| compound | symmetry | method | remark | bulk over shear modulus | longitudinal sound speed [km/s] | transverse sound speed [km/s] | mean sound speed [km/s] | Debye temperature [K] | minimum lattice thermal conductivity [W/(m K)] | experiment |
|---|---|---|---|---|---|---|---|---|---|---|
| Ca2TaIr3 | P63/mmc, no. 194 | r²SCAN | metallic, and in good metals electrons carry most of the heat | 2.64 | 4.41 | 2.21 | 2.48 | 279 | 0.70 | - |
| SrCuPS4 | I-4, no. 82 | r2SCAN+rVV10 | - | 2.83 | 4.10 | 2.01 | 2.26 | 233 | 0.54 | - |
| IrSb2 | Pnnm, no. 58 | r²SCAN | metallic, and in good metals electrons carry most of the heat | 2.11 | 4.41 | 2.38 | 2.65 | 279 | 0.64 | - |
| Bi3CuS5 | C2/m, no. 12 | r²SCAN | - | 2.43 | 3.08 | 1.59 | 1.78 | 183 | 0.42 | - |
| Y8SiAs4S3 | R-3m, no. 166 | r²SCAN | metallic, and in good metals electrons carry most of the heat | 1.44 | 5.67 | 3.40 | 3.77 | 391 | 0.85 | - |
| Y8P3NS4 | R-3m, no. 166 | r²SCAN | metallic, and in good metals electrons carry most of the heat | 1.45 | 6.35 | 3.81 | 4.21 | 454 | 1.0 | - |
| Y3Rh2Pd | P4/mmm, no. 123 | r²SCAN | metallic, and in good metals electrons carry most of the heat | 3.48 | 4.39 | 2.00 | 2.26 | 246 | 0.63 | - |
| BaMg4In | Cmcm | r²SCAN | metallic, and in good metals electrons carry most of the heat | 1.66 | 4.05 | 2.34 | 2.60 | 252 | 0.51 | - |
| Y12Ni6Bi | Im-3 | r²SCAN | metallic, and in good metals electrons carry most of the heat | 2.07 | 4.08 | 2.21 | 2.47 | 253 | 0.56 | - |
| SnSb11 | P3m1, no. 156 | r2SCAN+rVV10 | metallic, and in good metals electrons carry most of the heat | 1.71 | 3.20 | 1.83 | 2.04 | 194 | 0.39 | - |
| CoMnSeO6 | C2/c | r2SCAN+U | - | 2.09 | 7.26 | 3.93 | 4.38 | 615 | 1.9 | - |
| CaAlIrO6 | P-31c, no. 163 | r²SCAN | - | 2.22 | 5.84 | 3.09 | 3.46 | 448 | 1.3 | - |
| CHKN2 | P212121, no. 19 | r2SCAN+rVV10 | - | 4.87 | 4.33 | 1.74 | 1.97 | 244 | 0.75 | - |
| Er12Re5C15 | P-62m, no. 189 | r²SCAN | metallic, and in good metals electrons carry most of the heat | 1.82 | 4.88 | 2.75 | 3.06 | 366 | 0.94 | - |
| Mn2Ni9Zn | P4/mmm | r²SCAN | metallic, and in good metals electrons carry most of the heat | 2.07 | 5.96 | 3.23 | 3.61 | 481 | 1.4 | - |
| Zr3RhAu2Zn3 | P-62m, no. 189 | r²SCAN | metallic, and in good metals electrons carry most of the heat | 2.57 | 4.56 | 2.31 | 2.59 | 297 | 0.76 | - |
| Gd2Ni2Al | Immm | r²SCAN | metallic, and in good metals electrons carry most of the heat | 2.64 | 4.13 | 2.07 | 2.32 | 259 | 0.65 | - |
| Pd8Ga2Se | C2/m, no. 12 | r²SCAN | metallic, and in good metals electrons carry most of the heat | 4.91 | 4.24 | 1.70 | 1.92 | 230 | 0.69 | - |
| YTiSn | P4/nmm | r²SCAN | metallic, and in good metals electrons carry most of the heat | 1.81 | 4.89 | 2.76 | 3.07 | 316 | 0.69 | - |
| LaRu2 | P63/mmc, no. 194 | r²SCAN | metallic, and in good metals electrons carry most of the heat | 9.40 | 4.12 | 1.26 | 1.43 | 161 | 0.52 | LaRu2 (Fd-3m): Debye temperature = 158 K (roughly) |
| Rh2Al8Si | C2/m, no. 12 | r²SCAN | metallic, and in good metals electrons carry most of the heat | 1.82 | 6.98 | 3.93 | 4.38 | 526 | 1.3 | - |
| Sr4GaSn3 | Pmm2, no. 25 | r²SCAN | metallic, and in good metals electrons carry most of the heat | 1.41 | 3.84 | 2.32 | 2.56 | 236 | 0.45 | - |
| Ni9In2Sb | P4/mmm, no. 123 | r²SCAN | metallic, and in good metals electrons carry most of the heat | 2.11 | 5.48 | 2.96 | 3.30 | 422 | 1.2 | - |
| melilite-type Ba2FeGe2O7 | - | r2SCAN+U | - | 2.47 | 5.03 | 2.58 | 2.89 | 337 | 0.87 | - |